r2SCAN meta-GGA predicts that Magnéli phase Ti8O15 has an average DOS within approximately ±0.4 eV of the Fermi level of 0.413 states/eV per atom, a DOS spin polarization near E_F of 43.18 % and a maximum spin magnetic moment on a single atom of 0.323 Bohr magnetons. r2SCAN+rVV10 predicts that the point defect W_Hg in α-HgS (on 1 of 12 sublattice sites) has an energy of substitution of 1.84 eV. DFT (PBEsol) gives the (11-20) surface of MnPbTeO6 [P312] (7.7 Å film) (remark: not the ground state) an ionization potential of 5.96 eV. AM05 predicts that Ti8C2N(001) surface [#12] (4.5 Å slab) has an average DOS within approximately ±0.2 eV of the Fermi level of 1.393 states/eV per atom. LAK gives the point defect Zr_Sr in SrAg5 [#216] (on 1 of 4 sublattice sites) an average DOS within approximately ±0.4 eV of the Fermi level of 0.441 states/eV per atom. HSE06 hybrid DFT predicts that Hf2CN4(11-20) surface [#164] (5.3 Å slab) has a γ_surf of 1.41 J/m². DFT (PBEsol) predicts that Y6Rh5Cu [#65] has a θ_D from elastic constants of 266.5 K. r2SCAN meta-GGA predicts that Zr4Al(001) surface [#87] (8.5 Å slab) has a γ_surf of 1.60 J/m². r2SCAN+SOC gives the point defect Ge_As in TaNbCAs [#164] (on 1 of 8 sublattice sites) an average DOS within approximately ±0.4 eV of the Fermi level of 0.308 states/eV per atom. r2SCAN+D3(BJ) gives TaW3S7Se [#6] a lattice constant a of 5.589 Å, a b lattice parameter of 3.226 Å and a c of 12.37 Å. r2SCAN meta-GGA gives the point defect Br_B in AlB2-type HfB2 (on 1 of 16 sublattice sites) (remark: doubtful: the cell, or its vacuum, may be too small for this result) an average DOS within approximately ±0.4 eV of the Fermi level of 0.180 states/eV per atom. DFT (PBEsol) predicts that the neutral point defect Nb_Sn in TiNbSn4 [#140] (24-atom host supercell) has an average DOS within approximately ±0.4 eV of the Fermi level of 0.678 states/eV per atom. r2SCAN meta-GGA gives a slab cut parallel to the (11-20) plane of SrBiO3 (film thickness ~12 Å, plane indexed on the ordered lattice) an ionization potential of 5.23 eV. PET-MAD-S 1.6 (machine-learned potential) predicts that CuInSTe [Cc] has a cell volume per atom of 25.3 Å³ per atom. HSE06 hybrid DFT gives the (001) surface of monoclinic NaSbS2 [C2/c] (8.5 Å film) a theoretical minimum direct energy gap of 1.425 eV. Experiment gives NaSbS2 (alloy, Fm-3m) a smallest direct gap of 2.0 eV (film, optical absorption). DFT (PBEsol) gives LiMnF4(010) surface [#14] (4.6 Å slab) a CBM depth below vacuum of 5.09 eV. DD-r2SCANH predicts that the neutral point defect V_N (site 2 of 3) in Mg3MoN4 [#12] (48-atom host supercell) (remark: doubtful: differences from other cells or methods may come from unequal k-meshes, smearings or other settings) has a maximum spin magnetic moment on a single atom of 0.545 Bohr magnetons. HSE06+D3 predicts that In3Al3S2Te4 [#8] has a mean bond length at the S site for 3-fold coordination of 2.446 Å. r2SCAN meta-GGA predicts that Nb substituting for La in La2Cu2O5 [Pbam] (1 in 8) has an average DOS within approximately ±0.4 eV of the Fermi level of 0.215 states/eV per atom. DFT-LDA gives Ti2CoAl [#160] an average DOS within approximately ±0.2 eV of the Fermi level of 0.992 states/eV per atom, a mean Fermi velocity ⟨v_F⟩ of 1.920 10⁵ m/s and a maximum spin magnetic moment on a single atom of 0.002 Bohr magnetons. DFT (PBEsol) gives a neutral Ra vacancy in RaB2SnO6 [R-3] (40-atom cell) a net magnetic moment of the simulation cell (spin only) of 2 Bohr magnetons and a maximum spin magnetic moment on a single atom of 0.112 Bohr magnetons. DFT (PBEsol) predicts that a neutral Hg vacancy in Cs2SnHg2Te4 [P-1] (36-atom cell) has a mean radial shift ⟨Δr⟩ of the defect's first neighbours (negative if inward) of 0.022 Å. HSE06+D3 gives a sheet of Hf3TiS8 [R-3m] (1 layer) a theoretical minimum direct energy gap of 1.584 eV. vdW-DF-cx gives a sheet of LiZnCl3 [C2/m] (2 layers) a CBM depth below vacuum of 3.36 eV. PET-MAD-S 1.6 (machine-learned potential) gives Y4Pt6ZnPdCd4 [#8] an incompressibility of 105 GPa. HSE06 hybrid DFT predicts that the neutral point defect Cd_Zn (site 3 of 3) in Cd3HgZn3S7 [#160] (vs. pure elements, 42 atoms/cell) (remark: doubtful: it includes the strain energy of another functional's geometry) has an E_form of 0.29 eV. DFT (PBEsol) predicts that Ti3IrCo2(10-10) surface [#164] (7.3 Å slab) has a theoretical energy gap of 0.00 eV. r2SCAN meta-GGA predicts that Ti2IrAl3 [P63/mmc] has an average DOS within approximately ±0.4 eV of the Fermi level of 0.591 states/eV per atom, a DOS spin polarization near E_F of 15.18 % and a maximum spin magnetic moment on a single atom of 1.016 Bohr magnetons. DFT (PBEsol) gives ZrAu3(100) surface [#59] (9.6 Å slab) an average DOS within approximately ±0.2 eV of the Fermi level of 0.646 states/eV per atom. HSE06 hybrid DFT predicts that TiPtAu [#107] has an average DOS within approximately ±0.4 eV of the Fermi level of 0.303 states/eV per atom. r2SCAN meta-GGA gives Co2Pt3(110) surface [#139] (7.6 Å slab) an E_vac − E_F of 5.17 eV. TM predicts that the point defect Pb_Sn in BaLa2SnO6 [#14] (on 1 of 4 sublattice sites) (remark: doubtful: it includes the strain energy of another functional's geometry) has an energy of substitution of 2.74 eV.